DFT results

Al2 Au1 Pd1 (Fm-3m) was studied in r²SCAN, where its calculated band gap equals 0.0 eV. Co1 Mo1 Ti2 (Fm-3m) was studied in HSE, where its calculated band gap equals 0.0 eV. Measurements on unstrained Nb5Se4 (I4/m) find a band gap of 0 eV (a metal, no gap). Nb5Se4 (I4/m) (on the lattice of Hf5Se4) was studied in GGA-PBEsol, where its calculated band gap equals 0.0 eV. Within PBEsol+DMFT, HfTiBr6 (P-31m) (+4.5% biaxial strain in the (11-20) plane) is found to have a calculated band gap of 0.5 eV. Hg8 Se1 Te7 (R3m) (on the lattice of Cd8SeTe7) was studied in HSE, where its calculated band gap equals 0.0 eV. HfTaSnSe6 (P3m1) was studied in rev-vdW-DF2, where its calculated band gap equals 0.0 eV. Experimentally, Nb5Ge3 (I4/mcm) at ambient pressure has a band gap of 0 eV (a metal, no gap). tetragonal Nb5Ge3 (at 15 GPa) was studied in HSE, where its calculated band gap equals 0.0 eV. Within PBEsol+DMFT, RuCo2PdNi4 (Pmmm) is found to have a calculated band gap of 0.0 eV. Cu2 La1 Ni2 Sc1 (P-3m1) was studied in HSE, where its calculated band gap equals 0.0 eV. Within HSE03, Mo2 Re2 S3 Te5 (P3m1) (at 2 GPa) is found to have a calculated band gap of 0.0 eV. Cd4 S3 Se2 Sn1 (C2/m) was studied in HSE, where its calculated band gap equals 0.4 eV. Ge1 I2 La2 (R-3m) was studied in LDA, where its calculated band gap equals 0.3 eV. ZrNbCAs (P-3m1) was studied in LDA, where its calculated band gap equals 0.0 eV. Within MS1, B2 Hf3 (P4/mbm) is found to have a calculated band gap of 0.0 eV. Within HSE03, Ti3Hf3C4 (P3m1) (on the lattice of Ti3V3C4) is found to have a calculated band gap of 0.0 eV. Within HSE12, Nb1 Rh6 Ta1 (P4/mmm) is found to have a calculated band gap of 0.0 eV. Pt1 Se4 W1 (C2/m) was studied in HISS+SOC, where its calculated band gap equals 0.0 eV. Within B3LYP, Ca1 Sn2 Te3 (P-3m1) is found to have a calculated band gap of 1.6 eV. SNF3 (Pnma) (at 2 GPa) was studied in rev-vdW-DF2, where its calculated band gap equals 3.8 eV. Within HSE06+D3, C4 O2 S4 (P2_1/c) (at 0.5 GPa) is found to have a calculated band gap of 3.5 eV. Within r²SCAN+rVV10, Pd3 Se4 (C2/m) is found to have a calculated band gap of 0.0 eV. Cu2 Ni1 O2 (C2/c) (spins 90° spiral) was studied in HSE (remark: doubtful), where its calculated band gap equals 1.7 eV. Co1 Ni8 Pt2 (C2/m) (+1% biaxial strain in the (010) plane, other dimensions held) was studied in HISS, where its calculated band gap equals 0.0 eV. Within HSE06+D3(BJ), Nb1 Se1 Ta1 (Imma) is found to have a calculated band gap of 0.0 eV.